crystal & space group & system & experiment & theory & remark & result \\
\hline
antifluorite lithium oxide & - & - & band gap 8.0 eV & HSE06 & - & theoretical energy band gap 6.6 eV \\
Ta2WTi & Fm-3m & same cell size and shape as Ta2WRu & - & HSE06 & - & density of states N(E) averaged over approximately EF ± 0.2 eV 1.102 states/eV per atom \\
AuSn & R-3m & - & - & PBEsol & - & lowest zone-centre optic mode frequency (negative when imaginary) 104.7 cm-1 \\
Zr2TiS3H3I3 & Cm & - & - & optPBE-vdW & - & direction-averaged hole mass mh (harmonic mean) 1.226 m₀ \\
niobium diantimonide (NbSb2) & Immm & - & - & r2SCAN & - & density of states N(E) averaged over approximately EF ± 0.2 eV 0.880 states/eV per atom \\
PbMg4Te2Se3 & Cm & - & - & HSEsol+SOC & doubtful & me* 0.91 m₀ \\
KSr4 & R-3m & - & - & r2SCAN & - & density of states N(E) averaged over approximately EF ± 0.2 eV 1.214 states/eV per atom; directionally averaged bare plasma frequency 2.924 eV; in-plane Drude plasma frequency 2.933 eV; ħω_p,c 2.905 eV; product of resistivity and electron mean free path, averaged over directions 28.89 10⁻¹⁶ Ω m²; ρλ perpendicular to the c-axis 27.77 10⁻¹⁶ Ω m² \\
Sr3N2 & P-3m1 & - & - & HSE06 & - & theoretical energy band gap 0.0 eV \\
CdHgS2 & Pmc21 & - & - & HSEsol & - & theoretical energy band gap 1.2 eV \\
SrAg2PbCl6 & R-3 & at 1.5 GPa & - & LDA & - & theoretical energy band gap 2.9 eV \\
Al3N2As & P3m1 & - & - & r2SCAN & - & D_calc 3.721 g/cc; average nearest-neighbour interatomic distance 1.979 angstrom; a-axis length 3.317 angstrom; cell parameter along the c axis 8.612 angstrom; average Al-site bond length (first coordination sphere) 1.966 angstrom \\
CuAlSSe & I212121 & - & - & r2SCAN & - & theoretical smallest valence-to-conduction band gap at the same k-point 1.820 eV \\
Al5P4As & I-4 & - & - & PET-OMat-S (machine-learned potential) & - & average volume per atom 21 Å^3/atom \\
spinel cadmium indate & Fd-3m & - & volume 13.75 Å³/atom (diffraction) & r2SCAN+D4 & - & average volume per atom 14 Å^3/atom \\
LiAu2BiCl6 & R-3 & - & - & r2SCAN+D4 & - & average volume per atom 24 Å^3/atom \\
Sr2SbCl & R-3m & - & - & AM05 & - & formation energy -1.7 eV per atom \\
AuCuZnAl & P4mm & - & - & PET-OMat-S (machine-learned potential) & - & average volume per atom 15 Å^3/atom \\
Be2CdZnS4 & P3m1 & - & - & PBEsol & - & me* 0.29 m₀ \\
In3AlNAs3 & Cm & - & - & r2SCAN & - & average volume per atom 23 Å^3/atom \\
InPd2Ga & Cmcm & - & - & HSE06 & - & theoretical energy band gap 0.0 eV \\
SnSi4Ge3C2 & Imm2 & - & - & PET-MAD-S 1.6 (machine-learned potential) & - & polycrystalline longitudinal sound velocity 6.449 km/s; polycrystalline shear wave velocity 3.704 km/s; elastic Debye temperature θD 473.9 K \\
kesterite Ag2ZnSiS4 & - & uniaxially strained by +1.6% along [110] & - & PBEsol & without LO-TO splitting & highest Γ-point phonon frequency 487 cm-1 \\
magnesium dititanate (MgTi2O5) & Cmcm & - & volume 11.37 Å³/atom (diffraction) & PBEsol & - & average volume per atom 13 Å^3/atom \\
Ni4CuAgAl6 & C2/m & - & - & HSE06 & - & theoretical energy band gap 0.0 eV \\